DFT results

Calculations on SnGe2Te3 (P1) (P1 order with 56% unlike pairs) with PBE yield a volume of 30.0 Å³ per atom.
Calculations on Si$_8$Ge$_3$C$_3$Sn$_2$ (P3m1, trigonal) (+1% uniaxial strain along [0001]) with PET-OMat-S (machine-learned potential) yield a volume of 18.7 Å³ per atom.
With PBE, we obtain for CuSbOS (R3m, rhombohedral) (at 4 GPa) a volume of 16.8 Å³ per atom.
With SevenNet-0 (machine-learned potential), we obtain for AlGa3N4 (Pm-3m) a volume of 9.4 Å³ per atom.
With PBEsol, we obtain for SiO$_2$ (C2, monoclinic) a volume of 14.5 Å³ per atom. Measurements on SiO2 (P3221) find a volume of 12.54 Å³/atom (diffraction).
Calculations on ZnCu (P4mm) with vdW-DF2 yield a volume of 14.0 Å³ per atom. Experiment gives ZnCu (Pm-3m) a volume of 12.77 Å³/atom (diffraction).
With PBEsol, we obtain for Ta3SbO10 (Pmm2) (+1.2% uniaxial strain along [001]) a volume of 13.9 Å³ per atom.
Calculations on InGaAs2 (P3m1) with PET-MAD-S 1.6 (machine-learned potential) yield a volume of 25.7 Å³ per atom.
Calculations on Sn4SiGe5 (Imm2) with LDA yield a volume of 25.9 Å³ per atom.
Calculations on MoTiSe3Te (P21/m) (-1% uniaxial strain along [100]) with LDA yield a volume of 20.9 Å³ per atom.
With r²SCAN+D3(BJ), we obtain for Ca4CI4 (I4/mmm) a volume of 29.2 Å³ per atom.
Calculations on Ta$_2$MoN$_3$ (P-62m, hexagonal) with MACE-MPA-0 (machine-learned potential) yield a volume of 11.0 Å³ per atom.